Calculated properties

zinc-blende AlAs [F-43m] (-1.5% biaxial strain in the (110) plane) was studied in r2SCAN, where its volume equals 22.5 Å^3/atom. Measurements on unstrained AlAs (F-43m) find a volume of 22.67 Å³/atom (diffraction).

Y2InGaO6 [R3] (at 4 GPa) was studied in LAK, where its volume equals 12.9 Å^3/atom.

the Co-Ni compound CoNi [R-3m, #166] was studied in EAM (force field) (remark: doubtful: it relaxed to a cell whose proportions differ from the given one's by over 8%), where its volume equals 11.2 Å^3/atom.

Within vdW-DF2, rhombohedral sodium niobate [R3c, #161] (under uniaxial strain of -1.5% in the [0001] direction) is found to have a volume of 12.7 Å^3/atom. Experimentally, unstrained NaNbO3 (R3c) has a volume of 11.93 Å³/atom (84 K, diffraction).

the Ag-Cu-Ni-Sn compound AgCuNiSn [F-43m, #216] was studied in PBE, where its volume equals 15.4 Å^3/atom.

Within PBE+D3(BJ), Sn2SSe3 [P3m1] is found to have a volume of 24.7 Å^3/atom.

Within PBEsol, Zn2KBO3Cl2 [R32, #155] ((0001) biaxial strain, ε = +1.6%) is found to have a volume of 20.5 Å^3/atom.

Within PBEsol, GeSn4S2Te3 [I4mm] (at 0.5 GPa) is found to have a volume of 27.2 Å^3/atom.

Within PET-OMat-S (machine-learned potential), chalcopyrite zinc tin arsenide is found to have a volume of 26.3 Å^3/atom. As measured, ZnSnAs2 (I-42d) has a volume of 25.04 Å³/atom (diffraction).

Within r2SCAN, the Y-Zn compound YZn2 [Fd-3m, #227] is found to have a volume of 18.8 Å^3/atom.

the Pd-Fe compound PdFe [R-3m, #166] was studied in LDA, where its volume equals 12.8 Å^3/atom.

Within PET-MAD-S 1.6 (machine-learned potential), the zirconium molybdenum nitride Zr3Mo2N5 [R-3m, #166] (external pressure of 4 GPa) is found to have a volume of 11.1 Å^3/atom.

the strontium niobium carbide SrNb2C2 [P2/m, #10] was studied in r2SCAN, where its volume equals 17.6 Å^3/atom.

In3ClBr2 [P-6m2] was studied in PBE, where its volume equals 36.1 Å^3/atom.

the nickel cadmium silicide Ni4Cd3Si3 [Pm, #6] ((100) biaxial strain, ε = +1.6%) was studied in PBEsol, where its volume equals 14.7 Å^3/atom.

CdAg2SiSe4 [Fmm2, #42] was studied in PBE, where its volume equals 27.2 Å^3/atom.